Computed values

| Crystal | Symmetry | Case | Method | Remark | Result | expt. |
|---|---|---|---|---|---|---|
| fergusonite NbSmO4 | - | - | HSE | 4f levels left out | calculated least direct gap 5.35 eV; calculated band gap with spin-orbit coupling 5.19 eV | band gap 4.95 eV (monoclinic fergusonite, powder, UV-vis diffuse reflectance) |
| A15 Mo3Pt | Pm-3n | - | r²SCAN | - | density 12.95 g/cm³; energy above competing phases 67 meV/atom; cohesive energy 5.73 eV/atom; states at Fermi level 0.94 per eV per atom | - |
| hexagonal Sn2Au3La | P6/mmm | - | r²SCAN | - | volume 23.4 Å³ per atom | - |
| Sc12Cu5In | Immm | - | r²SCAN | - | mean energy of a set of vacancies 1.30 eV | - |
| Ca2SnO4 | Pbam | - | a hybrid's calculation of manganese's light (HSE06 ΔSCF on r²SCAN+U's structure, scaled to measurement) | - | energy of Mn²⁺'s emission 1.765 eV | - |
| cubic Cr2MgO4 | Fd-3m | - | r²SCAN+U | - | energy of a vacancy of O in a face 5.56 eV | - |
| M-fergusonite TaDyO4 | - | - | a search for hops corrected in HSE06 (with a learned potential, which alone relaxed some or all structures) | - | migration barrier for O by vacancies in all three directions, by HSE06 0.88 eV | - |
| TmZr5 | P-62m | (10-10) surface | r²SCAN | - | surface energy 1.58 J/m² | - |
| rhombohedral LuNa3F6 | R3 | - | r²SCAN | - | electronic permittivity by r2SCAN 1.92 | - |
| triclinic V7ZrSr32N32 | P1 | - | r²SCAN | - | formation energy -1.11 eV per atom | - |
| rhombohedral Al7Ti6 | R-3m | - | GGA-PBEsol | - | shear modulus 94 GPa; Young's modulus 223 GPa | - |
| orthorhombic Ni17Ca5Ge8 | Amm2 | (010) face, treated as non-magnetic | r²SCAN | - | surface energy 1.40 J/m² | - |
| Fe4Si | I4/m | neutral Fe vacancy | r²SCAN | - | change of the net moment by a vacancy -2.65 μB | - |
| ilmenite-type BiNaO3 | - | - | HSE | - | calculated least direct gap 2.78 eV | - |
| Ni2MnGa | I4/mmm | - | r²SCAN | - | shear modulus 70 GPa; Young's modulus 183 GPa | - |
| TaSiAs | P4/nmm | interstitial H | r²SCAN | - | binding energy of one added H atom -1.32 eV; volume that one added H atom takes up 7.2 Å³; change of the cell's net moment with one H atom added 0.00 μB | - |
| Ca2SnS4 | Pnma | - | HSE | - | calculated band gap 3.44 eV | Ca2SnS4 (orthorhombic): band gap 2.32 eV |
| tetragonal WTa4 | I4/m | (121) face | GGA-PBEsol | - | work function 4.82 eV | - |
| In2SnO5 | Pnma | interstitial Ag | a hydrogen-like model (on r²SCAN's band mass) | a hydrogen-like estimate | defect's donor level, below the conduction-band bottom 0.01 eV | - |
| cubic Sc4C3 | I-43d | (100) face | r²SCAN+rVV10 | may be polar | surface energy 2.35 J/m² | - |
| Hf3CN2 | Immm | - | r²SCAN | - | resistivity at 300 K 12.5 μΩ cm | - |
| double perovskite Ca3TeO6 | - | - | vdW-DF-cx | - | density 4.40 g/cm³; energy above competing phases -70 meV/atom | - |
| cubic TlHgY2 | Fm-3m | - | r²SCAN | - | density 9.24 g/cm³; energy above competing phases 8 meV/atom; cohesive energy 3.23 eV/atom; states at Fermi level 0.75 per eV per atom | - |
| Cu2InGaSe4 | I-4 | - | HSE | - | calculated band gap 1.11 eV | - |
| tetragonal HgCu3Ca2Ba2O8 | P4/mmm | - | r²SCAN | - | volume 14.9 Å³ per atom | - |
| La2ZnO4 | Cmce | - | HSEsol | - | volume 13.6 Å³ per atom | - |
| hexagonal MnHfGe | P-62m | - | r²SCAN | - | energy of the cheapest swap of two unlike atoms 2.12 eV | - |
| trigonal Nb7S8 | P3m1 | - | r²SCAN | - | density 5.93 g/cm³; energy above competing phases 54 meV/atom; cohesive energy 5.75 eV/atom; states at Fermi level 0.56 per eV per atom | - |
| orthorhombic ZrY2N | Immm | - | r²SCAN | - | bulk modulus 81 GPa | - |
| Ag32Sn7WSe32 | Cm | - | r²SCAN+rVV10 | - | formation energy -0.18 eV per atom | - |
| tetragonal BeHgSe2 | I-42d | (110) face | r²SCAN | - | surface energy 0.33 J/m² | - |
| raspite (WPbO4) | - | neutral tungsten vacancy | r²SCAN | - | change of the net moment by a vacancy 0.00 μB | - |